Simulation summary

compound; symmetry; case; observed; theory; remark; result
Ca2HgI4; R-3m; -; -; DFT-LDA; -; "theoretical largest E_g near the Fermi energy 2.990 eV; theoretical energy of the lowest unoccupied state relative to the highest occupied state 2.990 eV"
In3GaAl4N8; P-4; neutral gallium on the indium site (Ga(In)) (site 2 of 2), 32-atom supercell; -; HSE06 hybrid DFT; -; "theoretical largest E_g near the Fermi energy 2.969 eV; theoretical energy of the lowest unoccupied state relative to the highest occupied state 2.969 eV"
ilmenite-type zinc metastannate; R-3; vanadium substituting for zinc, 25% V doping; undoped ZnSnO3 (R-3): band gap = 3.7 eV (powder, optical absorption); DD-RSH-CAM; doubtful: the step to a band edge, which was taken from another method's bands, may not hold here; theoretical largest E_g near the Fermi energy 2.958 eV
ZnBi2F12; -; oxygen substituting for fluorine (O(F)) (site 2 of 6) in a sheet, 8.33% O doping; -; HISS; doubtful; theoretical largest E_g near the Fermi energy 5.174 eV
beta-TaNO; -; lanthanum substituting for tantalum (La(Ta)), substitution level 1/8; undoped TaNO (P21/c): band gap = 2.5 eV; DSH; -; "theoretical largest E_g near the Fermi energy 3.158 eV; theoretical energy of the lowest unoccupied state relative to the highest occupied state 3.158 eV"
hexagonal InGaO3; P63/mmc; lutetium substituting for indium (Lu(In)), substitution level 1/6; undoped InGaO3 (β-Ga2O3 type, C2/m): band gap = 3.3 eV (approximate); GGA-PBEsol; -; "theoretical largest E_g near the Fermi energy 1.665 eV; theoretical energy of the lowest unoccupied state relative to the highest occupied state 1.665 eV"
CdZn2Te3; Cmc21; bismuth substituting for tellurium (Bi(Te)) (next to 1 Cd and 3 Zn), substitution level 1/18; -; r²SCAN+D3(BJ); -; "theoretical largest E_g near the Fermi energy 1.191 eV; theoretical energy of the lowest unoccupied state relative to the highest occupied state 0.000 eV"
hafnium trisulfide (HfS3); P21/m; sodium substituting for hafnium (Na(Hf)), substitution level 1/8; undoped HfS3 (ZrSe3 type, P21/m): optical gap = 2.8 eV (optical absorption); rVV10; -; "theoretical largest E_g near the Fermi energy 0.751 eV; theoretical energy of the lowest unoccupied state relative to the highest occupied state 0.000 eV"
α-V2O5; Pmmn; Mn substituting for V, 12.5% Mn; undoped V2O5 (orthorhombic, Pmmn): optical gap = 2.2 eV (single crystal, optical absorption edge); HSE06 hybrid DFT; doubtful: it relaxed to a cell whose proportions differ from the given one's by over 8%; "theoretical largest E_g near the Fermi energy 2.913 eV; theoretical energy of the lowest unoccupied state relative to the highest occupied state 2.913 eV; net μ_spin per cell 2 Bohr magnetons; maximum site-projected spin moment 2.093 Bohr magnetons"
indium dibromide (InBr2); Pnna; gallium substituting for indium (Ga(In)) (4-fold site), substitution level 1/16; -; revPBE0; -; "theoretical largest E_g near the Fermi energy 3.929 eV; theoretical energy of the lowest unoccupied state relative to the highest occupied state 3.929 eV"
thortveitite-type indium germanate; -; -; band gap = 4.43 eV; evGW0@r²SCAN; -; "theoretical largest E_g near the Fermi energy 4.100 eV; theoretical energy of the lowest unoccupied state relative to the highest occupied state 4.100 eV"
Ga3Al4PAs6; Cm; Ge substituting for Ga (next to 2 As and 2 P), 1 in 6; -; HSE06 hybrid DFT; -; "theoretical largest E_g near the Fermi energy 1.258 eV; theoretical energy of the lowest unoccupied state relative to the highest occupied state 0.000 eV"
pyrite-type magnesium peroxide; -; -; MgO2 (Pa-3): optical gap = 4.41 eV (nanostructure, UV-Vis absorption); GW (G0W0@r²SCAN); -; "theoretical largest E_g near the Fermi energy 7.958 eV; theoretical energy of the lowest unoccupied state relative to the highest occupied state 7.958 eV"
FrMnSb; P4/nmm; germanium substituting for antimony (Ge(Sb)), substitution level 1/8; -; HISS; -; "theoretical largest E_g near the Fermi energy 0.470 eV; theoretical energy of the lowest unoccupied state relative to the highest occupied state 0.423 eV; net μ_spin per cell 1 Bohr magnetons; maximum site-projected spin moment 4.696 Bohr magnetons"
Ga3PAsSb; P1; -; -; SOGGA; -; "theoretical largest E_g near the Fermi energy 0.234 eV; theoretical energy of the lowest unoccupied state relative to the highest occupied state 0.234 eV"
double perovskite strontium aluminum tantalate; Fm-3m; silver substituting for tantalum (Ag(Ta)), substitution level 1/4; -; r²SCANh; -; "theoretical largest E_g near the Fermi energy 3.334 eV; theoretical energy of the lowest unoccupied state relative to the highest occupied state 1.580 eV"
W3Se2Te4; P-6m2; chlorine substituting for tellurium (Cl(Te)) (site 1 of 2), substitution level 1/16; -; optB88-vdW; -; "theoretical largest E_g near the Fermi energy 0.252 eV; theoretical energy of the lowest unoccupied state relative to the highest occupied state 0.000 eV"
AgNiSO4F; P-1; neutral Ni vacancy (site 1 of 2), 32-atom cell; -; HSE06 hybrid DFT; -; "theoretical largest E_g near the Fermi energy 3.727 eV; theoretical energy of the lowest unoccupied state relative to the highest occupied state 0.165 eV; net μ_spin per cell 4 Bohr magnetons; maximum site-projected spin moment 1.787 Bohr magnetons"
SrY2F8; P4/mmm; oxygen substituting for fluorine (O(F)), substitution level 1/24; -; B3PW91; -; "theoretical largest E_g near the Fermi energy 4.181 eV; theoretical energy of the lowest unoccupied state relative to the highest occupied state 4.181 eV; net μ_spin per cell 1 Bohr magnetons; maximum site-projected spin moment 0.742 Bohr magnetons"
Pb4S3Te; Pm; -; -; HSE06 hybrid DFT; -; "theoretical largest E_g near the Fermi energy 0.872 eV; theoretical energy of the lowest unoccupied state relative to the highest occupied state 0.872 eV"
In2GaP2As; Cm; neutral phosphorus vacancy (V(P)) (site 1 of 4), 36-atom supercell; -; HSE06 hybrid DFT; doubtful; "theoretical largest E_g near the Fermi energy 0.818 eV; net μ_spin per cell 0.250 Bohr magnetons; maximum site-projected spin moment 0.037 Bohr magnetons"
MgNbOsGa; F-43m; neutral magnesium on the gallium site (Mg(Ga)), 32-atom supercell; -; HSE06 hybrid DFT; -; "theoretical largest E_g near the Fermi energy 0.759 eV; theoretical energy of the lowest unoccupied state relative to the highest occupied state 0.000 eV"
K5AuP2; P63/mmc; -; -; HLE16; -; "theoretical largest E_g near the Fermi energy 1.705 eV; theoretical energy of the lowest unoccupied state relative to the highest occupied state 1.705 eV"
BaHf2O5; C2/m; -; -; r²SCAN+SOC; -; "theoretical largest E_g near the Fermi energy 4.191 eV; theoretical energy of the lowest unoccupied state relative to the highest occupied state 4.191 eV"
Lu4Zr3O12; P1; scandium substituting for lutetium (Sc(Lu)) (site 4 of 4), 25% Sc doping; -; GGA-PBEsol; -; "theoretical largest E_g near the Fermi energy 4.149 eV; theoretical energy of the lowest unoccupied state relative to the highest occupied state 4.149 eV"
BaBi2F12; P-1; -; -; SCAN+rVV10; -; "theoretical largest E_g near the Fermi energy 5.421 eV; theoretical energy of the lowest unoccupied state relative to the highest occupied state 3.344 eV"
RbGeBr2I; P21/m; neutral rubidium vacancy (V(Rb)), 30-atom supercell; -; DFT-LDA; -; "theoretical largest E_g near the Fermi energy 1.980 eV; theoretical energy of the lowest unoccupied state relative to the highest occupied state 0.094 eV"
K5H4F; Immm; oxygen substituting for fluorine (O(F)), substitution level 1/5; -; HSE06 hybrid DFT; -; "theoretical largest E_g near the Fermi energy 2.673 eV; theoretical energy of the lowest unoccupied state relative to the highest occupied state 2.020 eV; net μ_spin per cell 1 Bohr magnetons; maximum site-projected spin moment 0.949 Bohr magnetons"
Zn5SeTe4; Cm; neutral zinc on the tellurium site (Zn(Te)) (site 4 of 4), 30-atom supercell; -; mBJ; -; "theoretical largest E_g near the Fermi energy 0.951 eV; theoretical energy of the lowest unoccupied state relative to the highest occupied state 0.951 eV"
HgZn3S2Se2; P3m1; neutral selenium on the sulfur site (Se(S)) (site 2 of 4), 48-atom supercell; -; HSEsol; -; "theoretical largest E_g near the Fermi energy 0.992 eV; theoretical energy of the lowest unoccupied state relative to the highest occupied state 0.992 eV"
Hf2Sn2S7Se; P3m1; neutral tin vacancy (V(Sn)) (next to 3 S and 3 Se), 36-atom supercell; -; rev-vdW-DF2; -; "theoretical largest E_g near the Fermi energy 0.428 eV; theoretical energy of the lowest unoccupied state relative to the highest occupied state 0.428 eV"
SrBi2ZrO6; R3; -; -; HSE06 hybrid DFT; -; "theoretical largest E_g near the Fermi energy 4.322 eV; theoretical energy of the lowest unoccupied state relative to the highest occupied state 4.322 eV"